| crystal | symmetry | system | functional | remark | result | experiment |
|---|---|---|---|---|---|---|
| Sn₂HfTe₃S₂Se | - | two-dimensional structure, +0.5% in-plane biaxial strain | DFT-PBE | - | work function φ 5.49 eV | - |
| Li₄V₃Cr₅O₁₆ (lithium vanadium chromium oxide) | Cm | - | PBE+U | - | net spin moment 0.61 Bohr magnetons per atom | - |
| Mg₃NiO₄ (magnesium nickel oxide) | Pm3̄m | - | CHGNet 0.3.0 (machine-learned potential) | not the ground state | vL (polycrystal) 7.322 km s⁻¹; transverse wave speed cT in a polycrystalline solid 4.027 km s⁻¹; ΘD (elastic) 630.6 K | - |
| Na₃As (sodium arsenide) | Fm3̄m | -1.5% uniaxial strain parallel to [110] | SevenNet-0+D3(BJ) (machine-learned potential) | - | mean atomic volume 21.4 Å³ per atom | unstrained Na3As (P63/mmc): volume 25.17 Å³/atom (diffraction) |
| Au3TaSe3S | R3m | - | RPBE | doubtful: it includes the strain energy of another functional's geometry | heat of formation -0.35 eV/atom | - |
| marcasite-type FeSe₂ | - | - | AM05 | doubtful | hole effective mass mh* harmonically averaged over directions 0.648 m_e | - |
| CuBi intermetallic | R3̄m | - | DFT-r2SCAN | - | electronic density of states near the Fermi level (within about 0.2 eV) 0.439 states/eV per atom; average Fermi velocity 12.46 10⁵ m/s | - |
| CrMoC₂ (chromium molybdenum carbide) | R3̄m | -2% (0001) biaxial strain | MACE-MPA-0 (machine-learned potential) | - | mean atomic volume 9.2 Å³ per atom | - |
| simple cubic Sb | - | - | MACE-MPA-0 (machine-learned potential) | - | mean atomic volume 30.0 Å³ per atom | volume 31.55 Å³/atom (diffraction) |
| rock-salt ScS | Fm3̄m | (110)-plane biaxial strain: +1.5%, cell clamped out of plane | DFT-PBEsol | - | lowest Γ-point phonon frequency excluding acoustic modes (imaginary reported as negative) 295.4 cm⁻¹ | - |
| GeScSbSe₄ | I4̄m2 | -2.4% uniaxial strain parallel to [001] | DFT-r2SCAN | - | mean atomic volume 24.4 Å³ per atom | - |
| Ni₅AuZn₆ intermetallic | Pmmm | - | DFT-PBEsol | - | mean atomic volume 12.1 Å³ per atom | - |
| wurtzite ZnSe | P63mc | +2.4% biaxial strain in the (10-10) plane | PBEsol+D3 | - | E_strain 8.478 meV/atom; avg. in-plane stress (+ = tension) 2.474 GPa | - |
| CsTlTiF₆ (cesium thallium titanium fluoride) | P3m1 | - | DFT-PBEsol | - | length of lattice vector a 6.018 Å; lattice parameter c 5.111 Å; calculated density 5.171 g/cm³; mean nearest-neighbor separation 2.112 Å; shortest Tl–X distance (X in the first shell) 2.820 Å; d_max from Tl to its first coordination shell 3.015 Å | - |
| K3TeF | Pm-3m | - | HSE06@PBE | - | calculated bandgap 3.39 eV | - |
| GaSbP₂ | P4̄m2 | at 1.5 GPa | WC | - | density of states at the Fermi level 0.484 states/eV per atom; average Fermi velocity 5.617 10⁵ m/s | - |
| Cu2HgSnS4 | I-4 | - | RPBE | - | mean atomic volume 23.3 Å³ per atom | - |
| CuHfTiAs₃ (copper hafnium titanium arsenide) | Pmm2 | - | DFT-PBEsol | - | heat of formation -0.64 eV/atom | - |
| TaSTe | - | two-dimensional structure, +4% in-plane biaxial strain | SevenNet-0 (machine-learned potential) | - | E_strain 13.94 meV/atom; average in-plane stress (tensile positive) 1.513 N/m | - |
| Ni₂CoGeSi₂ | Pm | +1.5% (001) biaxial strain | DFT-PBEsol | - | calculated bandgap 0.00 eV | - |
| GeSi3O8 | C2/m | -2.4% biaxial strain in the (001) plane, other dimensions held | DFT-PBEsol | - | mean nearest-neighbor separation 1.750 Å; shortest O–X distance (X in the first shell) 1.735 Å; d_max from O to its first coordination shell 1.872 Å | - |
| ThSbTe | P4/nmm | - | DFT-PBEsol | without LO-TO splitting | maximum zone-center phonon frequency (no LO-TO splitting) 155 cm⁻¹ | - |
| Ge₃Ga₂Te₆ | R3m | - | rev-vdW-DF2 | - | length of lattice vector a 4.108 Å; lattice parameter c 61.66 Å; calculated density 6.206 g/cm³; mean nearest-neighbor separation 2.818 Å; shortest Te–X distance (X in the first shell) 2.797 Å; d_max from Te to its first coordination shell 2.973 Å | - |
| Sm₂Co₅Ga₂ intermetallic | R3̄m | - | DFT-PBE | - | length of lattice vector a 5.229 Å; lattice parameter c 35.07 Å | - |